DFT results

PBEsol+D3(BJ) predicts that ordered Cd₀.₅Zn₀.₅Te in #160 has a cell volume per atom of 30 Å³/atom. r²SCAN gives Ni₂PtAg₃Bi₆ in #148 a mean density of states in a window of roughly ±0.4 eV centred on EF of 0.373 states/eV per atom, an ω_max(Γ) of the simulation cell of 158.7 cm^-1 and an energy relative to the composition-weighted average of PtAgBi₂ and NiAgBi₂ in their P3̄m1 forms of 1.073 meV per atom. LDA predicts that Sr₂AuZn in #160 has a minimum optical phonon frequency ω_min at the Γ point (imaginary modes negative) of 77.13 cm^-1. PET-OMat-S (machine-learned potential) predicts that TaNb₃B₃C in #8 has a cell volume per atom of 11 Å³/atom. r2SCAN-L predicts that V₄GaGeC₂ in #187 has a cell volume per atom of 12 Å³/atom. HSE06 gives CsKPdI₂Cl₂ in #10 a cell volume per atom of 39 Å³/atom. r2SCAN+D3(BJ) gives V2MoCu in P4/nmm a mean density of states in a window of roughly ±0.2 eV centred on EF of 0.614 states/eV per atom. HSE06 gives AgSbF₄ in #123 a calculated lowest direct bandgap of 3.794 eV. optPBE-vdW predicts that Heusler MnRh2Sn in Fm-3m has a cell volume per atom of 16 Å³/atom. When it is measured, the volume is 15.27 Å³/atom (diffraction). PBEsol predicts that Ag2GaBTe4 in I-4 has an electron band mass of 0.08 m0. PBEsol predicts that Pt₅Al₃ in #65 has an elastic Debye temperature θD of 321.7 K. HSE06 gives LiCu₆Ge in #187 a mean density of states in a window of roughly ±0.2 eV centred on EF of 0.211 states/eV per atom. r²SCAN gives Zn₂Sc₂Zr in #139 (remark: doubtful) a dimensionless electron–phonon coupling λel-ph of 0.483. PBEsol predicts that PdAuAgGa in #119 has a mean density of states in a window of roughly ±0.2 eV centred on EF of 0.379 states/eV per atom and a mean Fermi velocity ⟨vF⟩ of 7.974 10⁵ m/s. r²SCAN predicts that ScCu₄Cd in #216 (remark: without LO-TO splitting) has a highest optical phonon frequency at Γ of 304 cm^-1. HSE06 gives SnSi₂ in #119 (ε_biax = +2% in the (001) plane, all other strains zero) a calculated lowest direct bandgap of 0.881 eV. sX-LDA gives Al₂ZrO₅ in #63 a calculated band gap of 6.3 eV. HSE06 predicts that ordered Zn₀.₅Hg₀.₅S in #156 has a calculated band gap of 1.3 eV. PET-OMat-S (machine-learned potential) predicts that TiZr₅ in #12 has a G_VRH of 18.46 GPa, a Young's modulus (Voigt–Reuss–Hill average) of 51.59 GPa, a Hill-averaged Poisson ratio of 0.397, a polycrystalline longitudinal sound velocity of 4.131 km/s, a shear sound speed (polycrystalline) of 1.707 km/s and an elastic Debye temperature θD of 205.2 K. LDA gives Pd3Pt in I4/mmm (on the lattice of Rh3Pt) a calculated band gap of 0.0 eV. HSE06 predicts that NaInGeO4 in I-4 has a calculated band gap of 4.3 eV. B1WC predicts that CdGeP₂ chalcopyrite has a calculated lowest direct bandgap of 1.665 eV. In the lab, it shows a band gap of 1.72 eV (chalcopyrite, 300 K, direct, undoped). evGW0@PBEsol predicts that BeCd₃Se₄ in #121 has a calculated band gap of 1.9 eV. PET-OMat-S (machine-learned potential) gives MnCoNiMg in #216 a cell volume per atom of 13 Å³/atom.